Calculated properties

Within HSE06 with spin-orbit coupling where it matters, averaged at 300 K, 3R-MoS2 (R3m) is found to have an average hole effective mass (HSE06) of 0.61 m0. Experiment gives MoS2 (2H, P63/mmc) a hole mass of 0.8 m_e (in the basal plane, 20 K, ARPES).